DFT-PBE gives Hf1 O8 Ti1 Zr2 (I-42m) ((110) plane strained biaxially by -0.75%) a lowest optical phonon frequency at Γ (imaginary shown as negative) of 89.34 cm⁻¹, a relative permittivity εr (electronic contribution, averaged over directions) of 5.602 and a polarization-averaged long-wavelength refractive index of 2.367.
DFT (LDA) gives B1 C1 Ga1 (P-6m2) (remark: doubtful: it relaxed to a cell whose proportions differ from the given one's by over 8%) a lowest optical phonon frequency at Γ (imaginary shown as negative) of -130.4 cm⁻¹.
PET-OMat-S (machine-learned potential) gives Ge1 Sb4 Se8 Sn1 (P2/m) a lowest optical phonon frequency at Γ (imaginary shown as negative) of -37.86 cm⁻¹.
PET-MAD-S 1.6 (machine-learned potential) gives Cd1 K1 Sb1 (P4/nmm) ((001) plane strained biaxially by -3%) a lowest optical phonon frequency at Γ (imaginary shown as negative) of 51.03 cm⁻¹.
PET-OMAD-S (machine-learned potential) predicts that gray As (R-3m) has a lowest optical phonon frequency at Γ (imaginary shown as negative) of 144.5 cm⁻¹.
PET-OMat-S (machine-learned potential) predicts that Bi2 Ni2 Sr1 Ti1 (R3m) has a lowest optical phonon frequency at Γ (imaginary shown as negative) of 58.30 cm⁻¹.
PET-OMat-S (machine-learned potential) gives a 2D slab of S2 Sn1 (both in-plane lattice constants changed by +1.5%) a lowest optical phonon frequency at Γ (imaginary shown as negative) of 185.2 cm⁻¹.
DFT-PBE predicts that zircon-type HfSiO4 (shear strain of +3.38% between the [100] and [001] directions) has a lowest optical phonon frequency at Γ (imaginary shown as negative) of 143.7 cm⁻¹.
DFT (LDA) predicts that Br1 Cl2 Cs3 I1 Rb1 (P4/mmm) has a lowest optical phonon frequency at Γ (imaginary shown as negative) of 18.00 cm⁻¹.
PET-MAD-S 1.6 (machine-learned potential) predicts that Nb1 P2 Ta1 (Imm2) has a lowest optical phonon frequency at Γ (imaginary shown as negative) of 148.5 cm⁻¹.
DFT-PBEsol predicts that Al3 Ga1 N4 (P-43m) ((001) plane strained biaxially by -1%) has a lowest optical phonon frequency at Γ (imaginary shown as negative) of 243.2 cm⁻¹ and a relative permittivity εr (electronic contribution, averaged over directions) of 4.883.
PET-MAD-S 1.6 (machine-learned potential) predicts that In2 N4 Sc1 Y1 (Pmmm) (ε = +3% along [001], all other strain components zero) has a lowest optical phonon frequency at Γ (imaginary shown as negative) of 101.9 cm⁻¹.
DFT-r2SCAN gives Be1 Na1 Sb1 (P6_3/mmc) a lowest optical phonon frequency at Γ (imaginary shown as negative) of 49.77 cm⁻¹.
SevenNet-0 (machine-learned potential) predicts that Fe1 Pd1 Zn2 (P4/mmm) (remark: doubtful: it relaxed to a cell whose proportions differ from the given one's by over 8%) has a lowest optical phonon frequency at Γ (imaginary shown as negative) of 78.90 cm⁻¹.
As measured, unstrained SiO2 (phase not stated) has an electronic permittivity of 2.3 (square of refractive index). As measured, unstrained SiO2 (quartz, P3121) has a refractive index of 1.553 (at 589.3 nm, 293 K) and a size of the birefringence of 0.009 (amethyst quartz). DFT-PBE predicts that β-cristobalite SiO2 (I-42d) (+1% equibiaxial strain in (001), other strain components zero) has a lowest optical phonon frequency at Γ (imaginary shown as negative) of 109.8 cm⁻¹, a relative permittivity εr (electronic contribution, averaged over directions) of 2.178, a polarization-averaged long-wavelength refractive index of 1.476 and a birefringence Δn (ne − no) of 0.000.
In the lab, ThO2 (Fm-3m) shows an electronic permittivity of 4.7 (295 K, infrared ellipsometry) and a refractive index of 2.2 (thorianite, fluorite type, at 589 nm, natural mineral, index varies). DFT-r2SCAN predicts that ThO2 (Fm-3m) has a lowest optical phonon frequency at Γ (imaginary shown as negative) of 269.6 cm⁻¹, a relative permittivity εr (electronic contribution, averaged over directions) of 4.509, a polarization-averaged long-wavelength refractive index of 2.123 and a birefringence Δn (ne − no) of 0.000.